crystal, symmetry, case, functional, remark, ionization potential [eV], lab value
Gd2S3-type yttria, #62, "(100) face, top layer O, then 2 O, from the bulk band edges", r²SCAN, -, 6.40, -
Al2TeO6, #136, "(100) face, top layer 3 O, then Al2Te, from the bulk band edges", HSE, -, 9.70, -
HgIn4P4S, #160, "(01-120) face, top layer In4P4S, then Hg, from the bulk band edges", HSE, -, 5.80, -
barium metaniobate, #55, "(100) face, top layer O, then O and O, from the bulk band edges", r²SCAN, -, 6.48, -
NaAu(CN3S2)2·3H2O, #2, "(001) face, top layer H, then O, from the bulk band edges", r²SCAN+rVV10, -, 4.88, -
KSmF4, Pnma, "(001) surface, ending in K over F, from the bulk band edges", HSE, 4f levels left out, 8.08, -
MgGa2SiN4, I-42m, "(101) surface, ending in half a plane of Mg over N, from the bulk band edges", HSE, -, 6.08, -
TlGaI4, #14, "(100) face, top layer 2 I, then Tl, from the bulk band edges", r²SCAN+rVV10, -, 6.44, -
LaY3Se6, #11, "(100) face, top layer Se, then Y, Se and Se, from the bulk band edges", HSE, -, 5.36, -
tungsten dinitride, #227, "(100) face, top layer half a plane of N, then W, from the bulk band edges", HSE, -, 6.54, -
STO, #167, "(11-20) face, top layer 2 O, then O, from the bulk band edges", HSE, -, 7.16, "SrTiO3 (cubic perovskite, Pm-3m): ionisation energy 7.5 eV ((001) face, photoelectron spectroscopy)"
Pr2Ta2O7Cl2, #12, "(010) face, top layer Pr2Ta2O7Cl2, then Pr2Ta2O7Cl2, from the bulk band edges", HSE, 4f levels left out, 7.28, -